Computed values

At the DFT (r2SCAN) level, tetragonal BeCN2 in No. 119 shows an elastic shear modulus of 39 GPa and a modulus of elasticity of 107 GPa.
At the r²SCAN+U level, orthorhombic holmium iron oxide HoFeO3 in No. 62 shows an average volume per atom of 11 Å³ per atom. Experiment gives it a volume of 11.22 Å³/atom (diffraction).
According to hybrid DFT (HSE06), Ruddlesden-Popper Ba2PbO4 in I4/mmm has a formation energy per atom of -2.0 eV/atom.
At the Boltzmann equation in r²SCAN level, chalcopyrite CuAlTe2 (temperature: 300) shows an average lattice thermal conductivity at 300 K from the Boltzmann transport equation with r2SCAN of 9.85 W/m·K, a lattice thermal conductivity along the least conductive direction at 300 K (BTE, r2SCAN) of 9.75 W/m·K, a max-to-min anisotropy ratio of the phonon thermal conductivity at 300 K from r²SCAN BTE calculations of 1.02, a r2SCAN BTE mode-averaged phonon linewidth normalized by frequency at 300 K of 1.07 % and a fractional contribution of intermode tunnelling to κ_ph at T = 300 K from the phonon Boltzmann equation in r2SCAN of 1.13 %. When it is measured, the thermal conductivity is 5.6 W/(m K) (300 K, less the electrons' part).